crystal; symmetry; case; lab value; theory; volume [Å3/atom]
rock salt GaTe; Fm3̄m, no. 225; uniaxial strain ε = +1% along [110]; unstrained GaTe (C2/m): volume = 29.94 Å³/atom (diffraction); PET-OMat-S (machine-learned potential); 26.1
Li₃MoO₃F₃; R3, no. 146; -; -; HSE06 hybrid DFT; 10.3